Calculations on SbI3 (Pnma) with r2SCAN+rVV10 yield a lattice energy (E_latt) of 97.3 kJ/mol.

With r2SCAN+rVV10, we obtain for KMnF4 (P2/c) a ΔH_f of -3.0 eV/atom.

Calculations on BaSbS2I (C2/c) with PBE yield a calculated smallest direct gap of 1.77 eV.

With r2SCAN, harmonic, we obtain for Y2Be2O5 (C2/c) a lowest zone-centre optical mode frequency calculated with r2SCAN (negative if imaginary) of -82 cm-1, a highest optical phonon frequency at the Gamma point calculated with r2SCAN without LO/TO splitting of 883 cm-1, a lowest cell-doubling phonon frequency (r2SCAN, negative if imaginary) of -88 cm-1, a frequency of the leading phonon instability in r²SCAN (negative, 0 if no mode is unstable) of -88 cm-1 and a highest r2SCAN phonon frequency of 968 cm-1.

Calculations on KCrCl3 (Pnma) with PBE yield a ΔH_f of -1.4 eV/atom. Experimentally, KCrCl3 (phase not stated) has a formation enthalpy of -203.7 kcal/mol.

With r2SCAN+U+rVV10, we obtain for Hg2MnI6 (C2/m) (remark: the magnetic order is undecided) a maximum atomic magnetic moment μ_max of 4.66 μ_B, a magnetization of 0.18 T and a lowest energy among non-FM spin configurations, referenced to FM of 0.0 meV per magnetic atom.

Calculations on Er2Cr4O15 (P-3) (element: Li) with r2SCAN+U (remark: 4f levels left out) yield a calculated energy gap E_g of the lithium-filled host of 0.42 eV.

Calculations on Rb2KMnF6 (I4/mmm) with r2SCAN+U yield a ΔH_f of -3.0 eV/atom.

Calculations on VSiF6 (R-3) with r2SCAN+U (remark: the magnetic order is undecided) yield a maximum atomic magnetic moment μ_max of 2.31 μ_B, a magnetization of 0.38 T and a lowest energy among non-FM spin configurations, referenced to FM of 0.0 meV per magnetic atom.

Calculations on Ir2Bi7I3 (Cm) with r2SCAN+rVV10 yield a calculated band-gap energy of 0.2 eV.

Calculations on Ba2AlUO6 (Fm-3m) with HSE06 yield a calculated smallest direct gap of 4.19 eV and a ρ of 7.63 g cm⁻³.

Calculations on Y3Co4 (Amm2) with PBE yield a maximum atomic magnetic moment μ_max of 1.56 μ_B, a magnetization of 0.30 T, a Fermi-level spin polarization magnitude of 28 % and a lowest energy among non-FM spin configurations, referenced to FM of 1 meV per magnetic atom.

Calculations on TiCrSn (I4mm) with r2SCAN yield a V/N of 18 Å³/atom.

Calculations on KLiS (P4/nmm) with HSEsol yield a calculated band-gap energy of 4.2 eV.

With DD-r2SCANH with spin-orbit coupling, we obtain for Pb2LuTaO6 (I4) a calculated band-gap energy of 3.7 eV.

With r2SCAN+rVV10, we obtain for LiNiO2 (P2_1/c) a V/N of 8 Å³/atom.

Calculations on ScNi2B2 (Cmmm) with r2SCAN yield a ρ of 5.83 g cm⁻³, a formation energy ΔE_cp relative to the most competing phases of 360 meV/atom, an atomization energy per atom of 5.41 eV/atom and a density of states at the Fermi level of 0.50 per eV per atom.

Calculations on Y2RuIrGa2 (Pmc2_1) with PBE yield a V/N of 19 Å³/atom.

Calculations on ZrP2O7 (R-3) with r2SCAN+U yield a V/N of 16 Å³/atom. In the lab, ZrP2O7 (Pbca) shows a volume of 14.01 Å³/atom (diffraction).

Calculations on Li5N2 (I4_1/amd) with r2SCAN yield a maximum atomic magnetic moment μ_max of 0.38 μ_B, a magnetization of 0.15 T, a Fermi-level spin polarization magnitude of 100 % and a lowest energy among non-FM spin configurations, referenced to FM of 28 meV per magnetic atom.

Calculations on SrN2 (I4/mmm) with r2SCAN yield a ΔH_f of -0.7 eV/atom.

With PBE, we obtain for Li5SiN3 (C222_1) a ρ of 2.21 g cm⁻³ and an atomization energy per atom of 3.89 eV/atom. In experiments on Li5SiN3 (cubic, Ia-3), the density is 2.23 g/cm³.

Calculations on Mg3MnSe4 (P-4m2) with r2SCAN+rVV10 yield a ΔH_f of -1.3 eV/atom.

Calculations on CdTe2 (P-42_1m) with HSE06 yield a calculated smallest direct gap of 1.84 eV.